Computed values

Task: estimate the vdW-DF3-opt2 result for tetragonal Co₂LiP₂ (I4/mmm).
Answer: volume 12.4 Å³/atom

Task: estimate the PBEsol result for AlB4As5 (R3m).
Answer: volume 15.2 Å³/atom

Task: estimate the PET-OMat-S (machine-learned potential) result for orthorhombic MgSc₂Zr (Pmm2).
Answer: volume 23.6 Å³/atom

Q: What does AM05 give for tetragonal B₂NP (I4̄2d) (at 1.5 GPa)?
A: The volume is 8.5 Å³/atom.

Q: What does PET-OMat-S (machine-learned potential) give for tetragonal triniobium aluminide (Nb₃Al) (P4/mmm)?
A: The volume is 17.7 Å³/atom.

Q: What does HSE06 give for cubic AuCuMgSn (F4̄3m)?
A: The volume is 17.9 Å³/atom.

Q: What does PBEsol give for trigonal Ag₂AlO₄Sc (P3̄m1) (1 + 1 superlattice)?
A: The volume is 12.3 Å³/atom.

Task: estimate the r2SCAN+rVV10 result for BaSr5Se3Te3 (Cm).
Answer: volume 34.6 Å³/atom

Q: What does r2SCAN give for monoclinic Ge₂Pb₄S₃Se₃ (C2/m)?
A: The volume is 26.2 Å³/atom.

Task: estimate the SevenNet-0 (machine-learned potential) result for rhombohedral BiMgO₃ (R3̄).
Answer: volume 14.0 Å³/atom

Q: What does LDA give for L10 FeNi (P4/mmm)?
A: The volume is 10.3 Å³/atom.
As measured, FeNi (P4/mmm) has a volume of 11.49 Å³/atom (diffraction).

Q: What does MACE-MPA-0 (machine-learned potential) give for tetragonal Fe₂RhV (I4/mmm)?
A: The volume is 12.7 Å³/atom.

Task: estimate the r2SCAN+SOC result for tetragonal In₃Y (I4/mmm).
Answer: volume 25.0 Å³/atom
As measured, In3Y (Pm-3m) has a volume of 24.33 Å³/atom (diffraction).

Q: What does AM05 give for 9R-barium metasilicate (-3% uniaxial strain along [1-100])?
A: The volume is 11.6 Å³/atom.

Q: What does rVV10 give for orthorhombic germanium disulphide (GeS₂) (Ibam)?
A: The volume is 25.9 Å³/atom.
Measurements on GeS2 (I-42d) find a volume of 22.88 Å³/atom (diffraction).

Q: What does WC give for tetragonal NaPPtS₄ (I4/mcm)?
A: The volume is 22.5 Å³/atom.